DFT results

SrSnO3 in Imma | WC | calculated maximum gap around the Fermi energy 1.824 eV | calculated energy gap between occupied and unoccupied states 1.824 eV [lab value: SrSnO3 (Pnma): band gap = 3.9 eV (powder, 295 K, UV-Vis-NIR reflectance)]
YRuPdSi2 in I-4m2, Pb replacing Si, 1 in 10 | HSE06 hybrid DFT | density of states within about 0.4 eV of the Fermi energy 0.315 states/eV per atom